formula  space group  case  method  remark  result  measured
ordered CdSe0.2Te0.8  Imm2, orthorhombic  -  vdW-DF-cx  -  formation energy from the elements -0.37 eV atom⁻¹  -
BaCa3ZnAg  Imm2  -  r2SCAN meta-GGA  -  ρ_calc 3.574 g/cc; average nearest-neighbor distance 3.228 Å; lattice parameter a 5.401 Å; lattice constant b 5.403 Å; c 27.44 Å; mean bond length at the Zn site for 8-fold coordination 3.263 Å  -
Ni6Y2B  Fm-3m, cubic  -  vdW-DF  -  DOS near EF (about ±0.2 eV) 0.690 states/eV per atom  -
cubic antiperovskite Mg3NSb  -  +1.6% biaxial (001) strain at constant perpendicular cell length  HSE06 hybrid DFT  -  calculated lowest direct band-gap energy E_dir 1.486 eV  Mg3NSb (Pm-3m): smallest direct gap = 1.3 eV (film, 295 K, optical absorption onset)
Na2LiI3Br6  C2/m  -  EV93  -  direction-averaged hole mass mh (harmonic mean) 1.463 mₑ  -
Ir2Ni  P-3m1, trigonal  -  r2SCAN+rVV10  -  calculated band gap 0.00 eV  -
Mo3TiS6Te2  P3m1, trigonal  +3% biaxial strain parallel to (0001)  HSE06+D3(BJ)  -  calculated band gap 0.00 eV  -
ThCr2Si2-type Rh2BaAs2  -  -  DFT-LDA  -  DOS near EF (about ±0.2 eV) 0.711 states/eV per atom  -
GaNaGe  P6_3/mmc, hexagonal  -  rSCAN  -  calculated band gap 0.53 eV  -
Ag2CaSiS4  I222, orthorhombic  -  r2SCAN+D3(BJ)  -  me* 0.30 mₑ  -
ZnCd3Se3Te  Cm, monoclinic  uniaxial [100] strain of -0.75%  r2SCAN meta-GGA  -  strain energy Es 0.244 meV atom⁻¹; σ_uniaxial (tensile > 0) -0.364 GPa  -
Au2Ba5O8  I4/mmm, tetragonal  -  HSE12s  -  calculated lowest direct band-gap energy E_dir 3.126 eV  -
SnAg2BeTe2Se2  C2, monoclinic  -  SOGGA  -  formation energy from the elements -0.20 eV atom⁻¹  -
LiO  P42/mnm  +1.6% uniaxial strain along [100]  HSE06 hybrid DFT  -  atomic volume 9.7 A^3/atom  unstrained LiO (P63/mmc): volume = 8.37 Å³/atom (diffraction)
Ag2LiMg4  R-3m, rhombohedral  -  r2SCAN meta-GGA  -  DOS near EF (about ±0.2 eV) 0.352 states/eV per atom  -
LuLiOS  P4/nmm, tetragonal  with the lattice vectors of LiLaOS  r2SCAN meta-GGA  -  calculated band gap 3.12 eV  -
MoWTaP3  R3, rhombohedral  -  PBEsol+DMFT  -  highest long-lived on-site d-electron moment in the paramagnetic (PM) phase 0.110 Bohr magnetons; max. instantaneous d moment 1.733 Bohr magnetons; quasiparticle mass renormalisation 1.043  -
PdCuSc2  Fm-3m, cubic  -  PET-MAD-S 1.6 (machine-learned potential)  -  lowest ω_opt(Γ) (< 0 if imaginary) 74.12 cm-1  -
GaV2N  P6_3/mmc, hexagonal  -  r2SCAN+D3(BJ)-ATM  -  atomic volume 11.4 A^3/atom  -
AlGa4BN6  R3, rhombohedral  at p = 4 GPa  mBEEF  doubtful: the pseudopotential, basis or grid may have caused an error  calculated band gap 3.26 eV  -
ordered In0.25Al0.75P  Cm, monoclinic  -  GGA-PBEsol  -  lowest ω_opt(Γ) (< 0 if imaginary) 70.72 cm-1  -
Ga2BP3  P3m1, trigonal  uniaxial strain ∥ [0001]: +2.4%, transverse dimensions constant  HSE06 hybrid DFT  -  calculated band gap 1.57 eV  -
Al3Fe2Ca  P4/mmm, tetragonal  -  HSE06 hybrid DFT  -  transverse elastic wave velocity in the polycrystal 3.491 km/s; Debye characteristic temperature from elastic data 450.7 K  -
GaCa2IO6  R3, rhombohedral  -  SevenNet-0 (machine-learned potential)  -  c44 25.23 GPa; Voigt-Reuss-Hill Poisson ratio ν_VRH 0.280; longitudinal wave speed cL in a polycrystal 4.743 km/s; transverse elastic wave velocity in the polycrystal 2.623 km/s; Debye characteristic temperature from elastic data 350.2 K  -
strontium hafnate  R3c, rhombohedral  with the lattice vectors of SrTiO3  GGA-PBEsol  -  calculated lowest direct band-gap energy E_dir 4.293 eV  SrHfO3 (Pnma): band gap = 6.1 eV (film, spectroscopic ellipsometry)
La2SSe2  Immm, orthorhombic  -  HSE12  -  calculated band gap 2.64 eV  -
RhZr  Pm-3m  -  MACE-MPA-0 (machine-learned potential)  without LO-TO splitting  highest Γ-point phonon frequency 123 cm-1  -
Ni4Co4AsP3  I4mm, tetragonal  -  PET-OMAD-S (machine-learned potential)  without LO-TO splitting  highest Γ-point phonon frequency 479 cm-1  -
Bi3Rh4Nb4Sb  P-43m, cubic  -  r2SCAN meta-GGA  -  spin polarization ratio near the Fermi energy 70.41 %  -
ZnIrMg  I4mm, tetragonal  -  HSE06 hybrid DFT  doubtful: it includes the strain energy of another functional's geometry  formation energy from the elements -0.36 eV atom⁻¹  -
NbTaLi2O6  Amm2, orthorhombic  -0.5% biaxial strain parallel to (001)  GGA-PBEsol  -  strain energy Es 0.310 meV atom⁻¹; mean in-plane stress σ∥ (positive = tensile) -0.718 GPa  -
NiPtMo2  P4/mmm, tetragonal  -  HSE06 hybrid DFT  doubtful  DOS near EF (about ±0.2 eV) 0.604 states/eV per atom; average Fermi velocity 3.787 10⁵ m/s  -